Simulation summary

sodium hydride in Fm3̄m, no. 225 by r2SCAN -> unit-cell parameter a 4.782 Å; vs observed: a = 4.89 Å (rock salt)
FePt2Ni in P4/mmm, Co substituting for Fe, 25% Co by PBEsol -> unit-cell parameter a 3.811 Å, unit cell dimension c 3.615 Å, average distance from the dopant site to its 12 nearest neighbors 2.645 Å, ΔV/V (per-atom volumes) -0.594 %
cesium hafnium bromide (CsHf₂Br₉) in P2/c, no. 13 by HSE06 -> unit-cell parameter a 10.60 Å, lattice constant b 7.286 Å, unit cell dimension c 13.53 Å, β (conventional cell) 114.6 °
In₄Al₄PAs₇ in R3m, no. 160 by r2SCAN -> unit-cell parameter a 4.146 Å, unit cell dimension c 81.39 Å
hafnium zirconium titanium silicide (HfZr₂TiSi₈) in Amm2, no. 38 by r2SCAN -> unit-cell parameter a 7.275 Å, lattice constant b 3.637 Å, unit cell dimension c 14.50 Å
Hf2ZrPd9 in P4/mmm by r2SCAN -> unit-cell parameter a 3.987 Å, unit cell dimension c 11.96 Å
yttrium rhodium silicide (Y₂RhSi₃) in P6₃/mmc, no. 194, Lu_Y center (next to 12 Si), substitution level 1/8 by r2SCAN -> unit-cell parameter a 8.132 Å, unit cell dimension c 7.916 Å, average distance from the dopant site to its 12 nearest neighbors 3.062 Å, ΔV/V (per-atom volumes) -0.794 %
indium bismuth telluride (InBiTe₂) in R3m, no. 160 by r2SCAN -> unit-cell parameter a 4.458 Å, unit cell dimension c 24.85 Å
ZrTeSe₄ in P2/m, no. 10 by r2SCAN+D3(BJ) -> unit-cell parameter a 6.130 Å, lattice constant b 3.856 Å, unit cell dimension c 6.811 Å
AgZnBi in C2/m, Sb substituting for Zn, 1 in 8 by r2SCAN -> unit-cell parameter a 8.139 Å, lattice constant b 4.619 Å, unit cell dimension c 8.381 Å, average distance from the dopant site to its 8 nearest neighbors 2.988 Å, ΔV/V (per-atom volumes) 3.315 %
Ba-Pt-Pd compound Ba₃Pt₇Pd₂ in C2/m, no. 12 by r2SCAN -> unit-cell parameter a 9.630 Å, lattice constant b 5.560 Å, unit cell dimension c 9.623 Å
Sc-Pd-Ni compound ScPdNi₂ in P4/mmm, no. 123 by PBEsol -> unit-cell parameter a 3.773 Å, unit cell dimension c 3.731 Å
cesium gold selenide (CsAuSe₃) in C2/c, no. 15 by HSE06 -> unit-cell parameter a 6.683 Å, lattice constant b 14.00 Å, unit cell dimension c 7.894 Å, ρ 5.385 g/cm3, average nearest-neighbor distance 2.637 Å, β (conventional cell) 108.9 °; vs observed: a = 6.466, b = 13.75, c = 7.624 Å (single crystal, single-crystal X-ray diffraction, on the paper's own axes)
FeCo4Ni8 in C2/m by PBEsol -> unit-cell parameter a 7.790 Å, lattice constant b 3.457 Å, unit cell dimension c 10.12 Å, ρ 9.303 g/cm3, average nearest-neighbor distance 2.436 Å, β (conventional cell) 94.75 °
Sr₃GeO₅ in I4/mcm, no. 140 by r2SCAN -> unit-cell parameter a 6.882 Å, unit cell dimension c 11.23 Å
LaAlGeO₅ in C2/c, no. 15 by HSE06 -> unit-cell parameter a 6.683 Å, lattice constant b 8.896 Å, unit cell dimension c 6.901 Å
calcium manganese iodide (CaMn₂I₆) in P3̄1m, no. 162, Se_I center, substitution level 1/18 by r2SCAN+rVV10 -> unit-cell parameter a 7.284 Å, unit cell dimension c 6.909 Å, average distance from the dopant site to its 3 nearest neighbors 2.640 Å, ΔV/V (per-atom volumes) -1.791 %
D022 TaPd₃ in I4/mmm, no. 139, Zn_Pd center (site 1 of 2), substitution level 1/27 by r2SCAN -> unit-cell parameter a 3.899 Å, unit cell dimension c 7.979 Å, average distance from the dopant site to its 12 nearest neighbors 2.773 Å, ΔV/V (per-atom volumes) -0.116 %
Al2B4N5P in P1, C substituting for N (site 2 of 3), 1 in 15 by r2SCAN+D3(BJ) -> unit-cell parameter a 4.864 Å, lattice constant b 4.864 Å, unit cell dimension c 6.920 Å, average distance from the dopant site to its 3 nearest neighbors 1.556 Å, ΔV/V (per-atom volumes) -1.048 %
spinel trinickel tetrasulfide, Fe_Ni center (4-fold site), dopant: Fe, 8.33% by r2SCAN -> unit-cell parameter a 9.368 Å, average distance from the dopant site to its 4 nearest neighbors 2.100 Å, ΔV/V (per-atom volumes) -0.581 %
Y₄SiSb₂ in I4̄2d, no. 122, Bi_Sb center, substitution level 1/8 by r2SCAN -> unit-cell parameter a 8.988 Å, unit cell dimension c 9.296 Å, average distance from the dopant site to its 8 nearest neighbors 3.218 Å, ΔV/V (per-atom volumes) 0.521 %
Mg-Pt compound MgPt₇ in Fm3̄m, no. 225, Fe_Pt center (next to 12 Pt), dopant: Fe, 14.3% by r2SCAN -> unit-cell parameter a 7.813 Å, average distance from the dopant site to its 12 nearest neighbors 2.762 Å, ΔV/V (per-atom volumes) -2.025 %
hafnium zirconium titanium nitride (HfZr₂Ti₅N₈) in R3m, no. 160, C_N center (site 3 of 8), dopant: C, 4.17% by r2SCAN -> unit-cell parameter a 3.094 Å, unit cell dimension c 60.47 Å, average distance from the dopant site to its 6 nearest neighbors 2.113 Å, ΔV/V (per-atom volumes) 0.297 %
Ca-Mg-Pd compound CaMgPd, (100)-cut slab, slab thickness of about 14 Å by PBEsol -> unit-cell parameter a 4.287 Å, lattice constant b 8.423 Å, average nearest-neighbor distance 2.790 Å, height difference Δz between the highest and lowest atoms 13.71 Å